Calculated properties

MACE-MPA-0 (machine-learned potential) run on Mg2SiGeO6 in C2/m (remark: without LO-TO splitting) finished: top zone-centre optical mode = 749 1/cm
rVV10 run on rhombohedral Cu2Te3 in R-3m, rhombohedral (remark: without LO-TO splitting) finished: top zone-centre optical mode = 149 1/cm
HISS run on monoclinic Ta3MnO8 in Cm, monoclinic (remark: not the ground state) finished: highest spin magnetic moment among all atomic sites = 4.261 μB
PET-OMat-S+D3(BJ) (machine-learned potential) run on triclinic C5H4N2O3Se2 in P-1, triclinic, under 2 GPa finished: atomic volume = 11 Å³ per atom
rev-vdW-DF2 run on monoclinic Se3Te2 in Cc, monoclinic, under biaxial strain of +3.6% in the (001) plane finished: hole conductivity effective mass (directional harmonic mean) = 0.798 m0, mean in-plane normal stress in the tension-positive convention = 0.331 GPa
PET-OMat-S (machine-learned potential) run on tetragonal MnIr4CuCd2 in P4/mmm, tetragonal finished: Hill-averaged shear modulus G_H = 58.70 GPa, E_VRH = 158.0 GPa, C11 = 233.0 GPa, C12 = 166.5 GPa, C13 = 132.1 GPa, C33 = 217.0 GPa
BEEF-vdW run on Y3Pt2Ni3 in P-62m, on the lattice of Y3Pt2Au3 finished: computed bandgap = 0.0 eV
DFT-HSE06 run on trigonal BaTiAs2O8 in P-3, trigonal, under biaxial strain of +3% in the (0001) plane finished: atomic volume = 15 Å³ per atom
DFT-HSE06 run on rhombohedral NiB4 in R-3m, rhombohedral finished: computed bandgap = 0.0 eV
DFT-PBEsol run on NaGaTe2 in Cccm (remark: doubtful: the gap is so narrow that the bands may be inverted) finished: hole conductivity effective mass (directional harmonic mean) = 0.679 m0
DFT-r2SCAN run on rhombohedral CdMg3S2Te2 in R3m, rhombohedral finished: conduction-band effective mass = 0.21 m0
LDA (VWN) run on tetragonal Sc5Pt4Sn in P4/mmm, tetragonal, uniaxial [100] strain of +1.6% finished: mean density of states in a window of roughly ±0.2 eV centred on E_F = 0.675 states/eV per atom
DFT-r2SCAN run on trigonal RuIr6Ag3 in P3m1, trigonal finished: crystal density = 17.51 g/cm3, ⟨d_NN⟩ = 2.680 Å, a = 2.745 Å, c-axis length = 22.94 Å, Ir-site bond length averaged over the 12 nearest neighbours = 2.747 Å
mBEEF run on rhombohedral In4GaAs4P in R3m, rhombohedral finished: heat of formation = -0.3 eV per atom
r2SCAN+D3(BJ) run on monoclinic C10H12N2 in Cc, monoclinic, under 1 GPa finished: atomic volume = 8 Å³ per atom; vs expt.: C10H12N2 (Cc) at ambient pressure: volume = 8.86 Å³/atom (100 K, diffraction)
r2SCAN+D3(BJ) run on rhombohedral Ga2S2Te in R-3m, rhombohedral, under biaxial strain of -2% in the (0001) plane finished: computed bandgap = 0.0 eV
PET-MAD-S 1.6 (machine-learned potential) run on Mo2NbW5 in Cmmm finished: lowest optical phonon frequency at Γ (imaginary shown as negative) = 107.8 1/cm
DFT-PBEsol run on trigonal InGa3As3Sb in P3m1, trigonal finished: Hill-averaged shear modulus G_H = 31.41 GPa, E_VRH = 80.06 GPa, C11 = 102.4 GPa, C12 = 42.56 GPa, C13 = 28.69 GPa, C33 = 128.2 GPa
r2SCAN+SOC run on orthorhombic In7Pb5 in Pmm2, orthorhombic finished: computed bandgap = 0.0 eV
DFT (LDA) run on Hf2WPt in P4/mmm finished: heat of formation = -0.5 eV per atom
DFT-HSE06 run on cubic Ag3AsSe4 in P-43m, cubic finished: heat of formation = -0.1 eV per atom
vdW-DF run on tetragonal V5Se2 in I4/mmm, tetragonal, sheared by +4.5% between the [100] and [001] axes finished: mean density of states in a window of roughly ±0.2 eV centred on E_F = 0.894 states/eV per atom
DFT-r2SCAN run on ScGaGe in Cmcm finished: mean density of states in a window of roughly ±0.2 eV centred on E_F = 0.341 states/eV per atom, Hill-averaged shear modulus G_H = 41.31 GPa, E_VRH = 107.1 GPa, ν_H = 0.296, longitudinal sound velocity v_l (polycrystalline) = 4.985 km/s, polycrystalline shear wave velocity = 2.685 km/s
MACE-MPA-0 (machine-learned potential) run on rhombohedral CoAgCu3 in R3m, rhombohedral, under biaxial strain of -3% in the (0001) plane finished: strain energy E_s = 22.69 meV per atom, mean in-plane normal stress in the tension-positive convention = -9.965 GPa